DFT results

Crystal & Space group & Functional & Minimum vertical QP gap in eigenvalue-only self-consistent GW with fixed W (evGW0) [eV] & measured \\
\hline
MgZn2Te3 & Cc & evGW0 from r2SCAN & 3.07 & - \\
tetragonal thallium monoselenide & I4/mcm & evGW0 from r2SCAN & 1.41 & smallest direct gap 1.05 eV (along c, polarised optical measurement) \\
ZnAlAsSe & R3m & evGW0 from r2SCAN & 2.88 & - \\
Bi4As2Se3 & P-3m1 & evGW0 from r2SCAN & 0.81 & - \\
Mg2HgTe3 & Cc & evGW0 from r2SCAN & 2.57 & - \\
Sr2Sn & Pnma & evGW0 from r2SCAN & 0.80 & - \\
wollastonite (calcium metasilicate) & P-1 & evGW0 from r2SCAN & 8.63 & - \\
SrCa5O6 & C2/m & evGW0 from r2SCAN & 6.97 & - \\
Sr2Sc2(B2O5)(BO3)2 & P-1 & evGW0 from r2SCAN & 8.38 & - \\
KZnP & P63/mmc & evGW0 from r2SCAN & 2.02 & - \\
YGa3N4 & Cm & evGW0 from r2SCAN & 3.02 & - \\
GaAlAsP & R3m & evGW0 from r2SCAN & 2.51 & - \\
CaCd2P2 & P-3m1 & evGW0 from r2SCAN & 1.70 & band gap 1.58 eV (powder, photoluminescence) \\
In2TeS4 & I4/m & evGW0 from r2SCAN & 3.05 & - \\
ZnAlON & P3m1 & evGW0 from r2SCAN & 4.78 & - \\
Cd5Te4S & P3m1 & evGW0 from r2SCAN & 1.34 & - \\